DFT results

Within TPSS, ordered W₀.₆Mo₀.₄ (space group Fmmm) (biaxially strained by -2.4% in the (100) plane) is found to have a computed band gap of 0.00 eV.
PbCdTe2 (space group P-6m2) (at 3 GPa) was studied in DFT-LDA, where its density of states within about 0.2 eV of the Fermi level equals 0.438 states/eV per atom.
BST50 (space group Amm2) (constrained to the BaCaTi₂O₆ lattice) was studied in GGA-PBE, where its mean distance to the nearest neighbour equals 2.061 Å and its mean distance from the Sr site to its 5 nearest neighbours equals 2.690 Å.
Within DFT-LDA, ZnSn₃O₄ (space group P4mm) (P = 1.5 GPa) is found to have a mean electron mass of 0.50 m_e.
Within PBEsol+D3(BJ), GaAlNP (space group R3m) (P = 10 GPa) is found to have a lowest optical phonon at the zone centre (negative if imaginary) of 96.28 cm⁻¹.
La₂Lu₂N₃F₃ (space group Pm) (biaxially strained by -2% in the (001) plane) was studied in r²SCAN, where its longest distance from La to its first shell of neighbours equals 2.753 Å and its strain normal to the (001) plane equals 2.090 %.
Within GGA-PBEsol, rutile nickel(II) fluoride (space group P4₂/mnm) (+1.6% [110] uniaxial strain) is found to have a volume of 11.0 Å³/atom. As measured, unstrained NiF2 (P42/mnm) has a volume of 11.11 Å³/atom (diffraction).
Within GGA-PBEsol, ThCu₂Ge₂ (space group P4/nmm) is found to have a lowest optical phonon at the zone centre (negative if imaginary) of 41.46 cm⁻¹.
Within PET-OMat-S (machine-learned potential), Nb₃Te₅Se (space group Cm) is found to have a shear modulus (Hill average) of 41.26 GPa, a Young's modulus (Hill average) of 101.0 GPa, a Poisson's ratio (Hill average) of 0.223, a longitudinal speed of sound in a polycrystal of 4.002 km/s, a transverse speed of sound in a polycrystal of 2.388 km/s and an elastic Debye temperature of 267.7 K.
Within GGA-PBE, rhombohedral perovskite cesium germanium tribromide (biaxially strained by +1% in the (0001) plane) (remark: doubtful) is found to have a mean electronic relative permittivity of 4.008 and a long-wavelength refractive index (mean over directions) of 2.002.
ordered SrSe₀.₂₅S₀.₇₅ (space group Pm3̄m) was studied in GGA-PBEsol, where its static permittivity equals 11.9.
CdI2-type vanadium ditelluride (+3% strain along the [0001] axis, no transverse cell relaxation) was studied in r2SCAN+rVV10, where its net moment equals 0.44 μB/atom.
manganese mononitride (space group Fm3̄m) was studied in GGA-PBEsol, where its computed band gap equals 0.00 eV.
Within r²SCAN, ordered W₀.₅Mo₀.₅ (space group Cmmm) is found to have a volume of 15.7 Å³/atom.
Within GGA-PBE, Nb2CSi (space group R-3m) is found to have a volume of 14.3 Å³/atom.
ordered In₀.₅Ga₀.₅N (space group Pmc2₁) (-0.75% [010] uniaxial strain) was studied in GFN1-xTB (tight binding) (remark: without LO-TO splitting), where its top optical phonon equals 460 cm-1.
Within DFT-LDA, AlGaO₃ (space group R3̄) ((0001) biaxial strain, ε_∥ = +3%, ε_⊥ = 0) is found to have a computed band gap of 3.29 eV. As measured, AlGaO3 (alloy, R-3c) has a band gap of 6.45 eV (film, XPS energy-loss onset).
lanthanum silver oxysulfide (space group P4/nmm) was studied in GGA-PBE, where its computed band gap equals 1.34 eV.
Heusler LiAg₂In (+2% strain along the [111] axis, no transverse cell relaxation) was studied in RPBE, where its computed band gap equals 0.00 eV.
Ba₂SrZr₃O₉ (space group P4/mmm) was studied in SevenNet-l3i5+D3(BJ) (machine-learned potential) (remark: without LO-TO splitting), where its top optical phonon equals 761 cm-1.
TaWN2 (space group Pmm2) (-0.75% biaxial strain in the (001) plane) was studied in r²SCAN, where its density of states within about 0.4 eV of the Fermi level equals 0.382 states/eV per atom, its energy relative to the unstrained cell equals 3.132 meV/atom and its mean in-plane stress, positive in tension equals -6.306 GPa.
Within r²SCAN, RbV3O8 (space group P21/m) is found to have a largest spin moment on one atom of 0.000 μB.
V₆SiAs (space group Pm3̄) (-1.5% [001] uniaxial strain) was studied in PET-OMAD-S (machine-learned potential), where its energy relative to the unstrained cell equals 2.409 meV/atom and its uniaxial stress, positive in tension equals -4.148 GPa.
GaSc3O6 (space group R3) (+1% biaxial strain in the (0001) plane) was studied in HSE, where its computed band gap equals 6.00 eV.
A two-dimensional structure of HfZrTaS₆ was studied in GGA-PBEsol, where its density of states within about 0.2 eV of the Fermi level equals 0.330 states/eV per atom.
Within SevenNet-0 (machine-learned potential), MgGeN2 (space group P21/c) is found to have a bulk modulus of 129 GPa.
Within PET-OMat-S (machine-learned potential), YNi₂Si₂ (space group I4/mmm) (-1% [001] uniaxial strain) is found to have a volume of 14.9 Å³/atom. Measurements on unstrained YNi2Si2 (I4/mmm) find a volume of 14.97 Å³/atom (diffraction).
Within GGA-PBEsol, rock-salt LaP (space group Fm-3m) (+1.2% shear strain between [110] and [001]) is found to have an energy relative to the unstrained cell of 0.387 meV/atom and a shear stress of 0.389 GPa.
KMgSb (space group P4/nmm) ((001) biaxial strain, ε_∥ = -3%, ε_⊥ = 0) was studied in GGA-PBE, where its lowest optical phonon at the zone centre (negative if imaginary) equals 75.54 cm⁻¹.
CaCdAsBr (space group Pmm2) (P = 1 GPa) was studied in AM05, where its computed smallest direct gap equals 1.595 eV.
Within HSE06@PBE, rutile-type silica (shear strain of +2.25% between the [001] and [110] directions) is found to have a computed smallest direct gap of 7.726 eV. As measured, unstrained SiO2 (P42/mnm) has an optical gap of 8.75 eV (single crystal, 290 K, optical absorption threshold).
Ba3FeN3 (space group P63/m) (-1.5% biaxial strain in the (0001) plane) was studied in GGA-PBEsol, where its lattice constant a equals 7.842 Å, its lattice constant c equals 5.634 Å, its density equals 5.643 g/cm³, its mean distance to the nearest neighbour equals 2.181 Å, its shortest distance from Fe to its first shell of neighbours equals 1.719 Å and its longest distance from Fe to its first shell of neighbours equals 1.719 Å.